{"formula": "orthorhombic Ag2SiSe3", "sg": "#36", "xc": "PET-OMAD-S (machine-learned potential)", "remark": "without LO-TO splitting", "top zone-centre optical mode [cm⁻¹]": 440}
{"formula": "orthorhombic Tl3NaBr4", "sg": "#65", "xc": "GGA-PBEsol", "remark": "without LO-TO splitting", "top zone-centre optical mode [cm⁻¹]": 115}
{"formula": "Al4PAs2Sb", "sg": "I-42m", "case": "+2% uniaxial strain along [100]", "xc": "GFN1-xTB (tight binding)", "remark": "without LO-TO splitting", "top zone-centre optical mode [cm⁻¹]": 411}
{"formula": "orthorhombic WVTaSi6", "sg": "#42", "xc": "GGA-PBEsol", "remark": "without LO-TO splitting", "top zone-centre optical mode [cm⁻¹]": 417}
{"formula": "tetragonal PtRu", "sg": "#129", "xc": "HSE06 hybrid DFT", "remark": "without LO-TO splitting", "top zone-centre optical mode [cm⁻¹]": 254}
{"formula": "tetragonal Hg4SSe2Te", "sg": "#121", "xc": "PET-MAD-S 1.6+D3(BJ) (machine-learned potential)", "remark": "without LO-TO splitting", "top zone-centre optical mode [cm⁻¹]": 240}
{"formula": "trigonal Cu2Be2Ca3As4", "sg": "#164", "xc": "r2SCAN meta-GGA", "remark": "without LO-TO splitting", "top zone-centre optical mode [cm⁻¹]": 483}
{"formula": "orthorhombic SiSe2", "sg": "#72", "case": "at p = 8 GPa", "experiment": "SiSe2 (bulk chain structure of edge-sharing tetrahedra, Ibam) at ambient pressure: highest zone-centre phonon 515 cm⁻¹ (Raman)", "xc": "HSE06+D3", "remark": "without LO-TO splitting", "top zone-centre optical mode [cm⁻¹]": 539}